| crystal | space group | system | method | remark | formation energy from the elements [eV per atom] | experiment |
|---|---|---|---|---|---|---|
| Pt3CuAl4 | Pmmm | - | AM05 | - | -0.78 | - |
| BaYGe₂ | Cmcm, no. 63 | - | WC | doubtful: it includes the strain energy of another functional's geometry | -0.80 | - |
| BaPbZr₂O₆ | Amm2, no. 38 | - | MACE-MPA-0 (machine-learned potential) | - | -2.98 | - |
| BaIr2Ga5 | Immm | - | DFT (r2SCAN) | - | -0.57 | - |
| Ba2MgN6C6O6 | R-3 | - | DFT-PBEsol | - | -1.33 | - |
| Sn₃CoNi₁₂ | P4/mmm, no. 123 | - | vdW-DF2 | doubtful: it includes the strain energy of another functional's geometry | 0.08 | - |
| Na₂SrSe₂ | P3̄m1, no. 164 | - | DFT-PBEsol | - | -1.43 | - |
| Cu₂CdTiTe₄ | I4̄2m, no. 121 | - | N12 | - | -0.23 | - |
| ordered TiCl₁.₅Br₁.₅ | Amm2, no. 38 | - | r²SCAN+D3(BJ) | - | -1.79 | - |
| TeAsBr | P21/m | - | RPA@r²SCAN | - | -0.25 | - |
| AtBr2F | Cmc21 | - | rVV10 | - | -0.85 | - |
| barium bismuthate | P1̄, no. 2 | - | BEEF-vdW | doubtful: it includes the strain energy of another functional's geometry | -1.91 | - |
| SrGaAlSe₄ | P4/nbm, no. 125 | - | LAK | doubtful: it includes the strain energy of another functional's geometry | -1.31 | - |
| ordered AlP₀.₂₅As₀.₇₅ | Amm2, no. 38 | - | WC | doubtful: it includes the strain energy of another functional's geometry | -0.49 | - |
| La₂Pt₄GaAl₃ | P4̄m2, no. 115 | - | PET-OMat-S (machine-learned potential) | - | -1.09 | - |
| Ba₂GaVO₆ | Fm3̄m, no. 225 | - | DFT (r2SCAN) | - | -2.77 | - |
| mitrofanovite Pt₃Te₄ | - | - | rev-vdW-DF2 | - | -0.21 | - |
| PbMgSe₂ | P4/mmm, no. 123 | - | MACE-MPA-0 (machine-learned potential) | - | -0.52 | - |
| Zn₂Ge₂PAs₃ | P1, no. 1 | P1 order | hybrid DFT (HSE06) | doubtful: it includes the strain energy of another functional's geometry | -0.20 | - |
| LaPtAuGa₂ | P4/nmm, no. 129 | - | PET-MAD-S 1.6 (machine-learned potential) | - | -0.94 | - |
| Hf₂Zn₃Al₃ | Pmmm, no. 47 | - | PET-OMat-S (machine-learned potential) | - | -0.36 | Hf2Zn3Al3 (alloy, Pm-3m): formation enthalpy = -360.8 kJ/mol (300 K, direct drop calorimetry) |
| NbCoNiCu | Pmmm, no. 47 | - | RPA@r²SCAN | doubtful: it includes the strain energy of another functional's geometry | 0.04 | - |
| Rh3Al | Pmmn | - | OFR2 | doubtful: it includes the strain energy of another functional's geometry | -0.44 | - |
| Mg₃LiCu₂ | P4/mmm, no. 123 | - | OFR2 | - | -0.06 | - |
| BaV5O8 | P4/m | - | DFT-PBEsol | - | -2.50 | - |
| RhCo6Pd | P-6m2 | - | DFT (r2SCAN) | - | -0.01 | - |
| Sc7P3 | P63mc | - | r²SCAN+SOC | doubtful: it includes the strain energy of another functional's geometry | -1.08 | - |
| ordered MoSe₁.₅Te₀.₅ | P3m1, no. 156 | - | r²SCAN+rVV10 | - | -0.62 | - |
| LaSnO | P4/nmm, no. 129 | - | DFT (r2SCAN) | - | -2.36 | - |
| CrPd8 | I4/mmm | spins ferromagnetic | DFT (LDA) | doubtful: it includes the strain energy of another functional's geometry | -0.02 | - |
| LaNi₉Si₂ | I4₁/amd, no. 141 | - | DFT-PBE | - | -0.47 | - |
| MgAg₆Al | P4/mmm, no. 123 | - | WC | - | -0.13 | - |